Calculated properties

InGa3AlP5 (space group R3m), +1.5% biaxial strain in the (0001) plane by DFT (PBEsol) (remark: doubtful) => static dielectric constant 13
chalcopyrite NaPN2, biaxial ε∥ = -1.6%, (001) plane by DFT (PBEsol) => lattice constant a 4.887 Å, lattice constant c 7.153 Å, density 3.187 g/cm³, mean distance to the nearest neighbour 1.820 Å, shortest distance from P to its first shell of neighbours 1.639 Å, longest distance from P to its first shell of neighbours 1.639 Å [experiment: unstrained NaPN2 (I-42d): a = 4.972, c = 6.976 Å (diffraction)]
SnBaP2O8 (space group C2/m, No. 12), under uniaxial strain of +2.4% in the [001] direction by r²SCAN+D3(BJ)-ATM => energy relative to the unstrained cell 2.783 meV/atom, uniaxial stress, positive in tension 2.639 GPa
HfH2 (space group I4/mmm, No. 139), at the lattice parameters of TiH2 by DFT (PBEsol) => density of states within about 0.2 eV of the Fermi level 0.199 states/eV per atom